Computed values

[GFN1-xTB (tight binding)] B3N2P (space group P-6m2) (remark: doubtful: it relaxed to a cell whose proportions differ from the given one's by over 8%): mean atomic volume = 11.1 Å^3/atom
[PET-OMat-S (machine-learned potential)] trigonal ordered MgSn₀.₇₅Si₀.₂₅N₂ (space group P3m1): mean atomic volume = 13.5 Å^3/atom
[LDA] tetragonal AgRbO (space group I4/mmm): mean atomic volume = 22.7 Å^3/atom; vs experiment: volume = 23.74 Å³/atom (diffraction)
[PBE] hexagonal BiHf₆Sb (space group P6̄m2): mean atomic volume = 22.1 Å^3/atom
[CHGNet 0.3.0 (machine-learned potential)] hexagonal SnGa₂NiO₆ (space group P6̄m2): mean atomic volume = 11.8 Å^3/atom
[r2SCAN] hexagonal CrHfN₂ (space group P6̄) (remark: not the ground state; doubtful): mean atomic volume = 10.6 Å^3/atom
[PBEsol] trigonal AlGa₂P₂As (space group P3m1): mean atomic volume = 21.0 Å^3/atom
[PBEsol] PbSiCSn (space group P3m1): mean atomic volume = 22.8 Å^3/atom
[rev-vdW-DF2] tetragonal AgTi₂ (space group I4/mmm), biaxial ε∥ = +2%, (001) plane: mean atomic volume = 17.2 Å^3/atom
[SevenNet-l3i5 (machine-learned potential)] orthorhombic HgAuGe₈ (space group C222): mean atomic volume = 21.0 Å^3/atom
[BLYP] rhombohedral ordered Mg₀.₅Zn₀.₅SiO₃ (space group R3): mean atomic volume = 9.5 Å^3/atom
[PBE] orthorhombic ordered Ta₀.₅Nb₀.₅Mn₂ (space group Amm2): mean atomic volume = 13.3 Å^3/atom
[r2SCAN] paraelectric lithium tantalate, pressure: 12 GPa: mean atomic volume = 10.0 Å^3/atom; vs experiment: LiTaO3 (R3c) at ambient pressure: volume = 10.57 Å³/atom (293 K, diffraction)
[PBE] Nb (space group Im-3m), -1.5% biaxial strain in the (001) plane: mean atomic volume = 17.8 Å^3/atom; vs experiment: unstrained Nb (Im-3m): volume = 18.56 Å³/atom (diffraction)
[MS2] Y2ScInN4 (space group I-4m2): mean atomic volume = 13.4 Å^3/atom
[PBE] Ca2ZrTiO6 (space group Amm2): mean atomic volume = 13.9 Å^3/atom
[PET-OMAD-S (machine-learned potential)] hexagonal SnGa (space group P6₃/mmc): mean atomic volume = 23.6 Å^3/atom
[SevenNet-l3i5 (machine-learned potential)] monoclinic ordered Ga₀.₇₅Al₀.₂₅N (space group Pm), biaxial ε∥ = -1%, (001) plane: mean atomic volume = 11.3 Å^3/atom
[PET-OMat-S (machine-learned potential)] LaCu2Ge2 (space group I4/mmm): mean atomic volume = 18.3 Å^3/atom
[PBE+D3] rhombohedral ordered In₀.₈Ga₀.₂P₀.₆As₀.₄ (space group R3m), biaxial ε∥ = +2.4%, (0001) plane: mean atomic volume = 27.4 Å^3/atom
[PET-OMAD-S+D3(BJ) (machine-learned potential)] monoclinic GeSiN₂O (space group Cm), +3% uniaxial deformation along [010]: mean atomic volume = 12.7 Å^3/atom
[PBEsol] fcc indium: mean atomic volume = 25.6 Å^3/atom; vs experiment: In (I4/mmm): volume = 26.14 Å³/atom (diffraction)
[PBE] 3C-silicon carbide: mean atomic volume = 10.5 Å^3/atom; vs experiment: volume = 10.35 Å³/atom (diffraction)
[PET-OMat-S (machine-learned potential)] orthorhombic MoW₂Nb (space group Pmmm), biaxial ε∥ = -1.5%, (001) plane: mean atomic volume = 16.3 Å^3/atom
[PBEsol] rhombohedral ordered Sn₀.₁Si₀.₄Ge₀.₅ (space group R3m), biaxial ε∥ = +2%, (0001) plane: mean atomic volume = 23.3 Å^3/atom
[PET-MAD-S 1.6+D3(BJ) (machine-learned potential)] cubic ordered CdSe₀.₅Te₀.₅ (space group F4̄3m): mean atomic volume = 31.4 Å^3/atom
[PBE] orthorhombic W₃V₂TiN₆ (space group Imm2), -3% uniaxial deformation along [001]: mean atomic volume = 9.5 Å^3/atom
[PBEsol] tetragonal RuCoSi₂ (space group P4mm), pressure: 9 GPa: mean atomic volume = 11.6 Å^3/atom
[PET-OMAD-S+D3(BJ) (machine-learned potential)] Ta3N5 (space group Imm2), +1.5% biaxial strain in the (001) plane: mean atomic volume = 11.3 Å^3/atom; vs experiment: unstrained Ta3N5 (Cmcm): volume = 12.82 Å³/atom (diffraction)
[PBEsol] MoRu (space group P-6m2): mean atomic volume = 14.3 Å^3/atom
[r2SCAN+SOC] ZnCdHgSe3 (space group P3m1): mean atomic volume = 26.8 Å^3/atom
[SevenNet-l3i5 (machine-learned potential)] tetragonal RuNi (space group P4/mmm): mean atomic volume = 12.3 Å^3/atom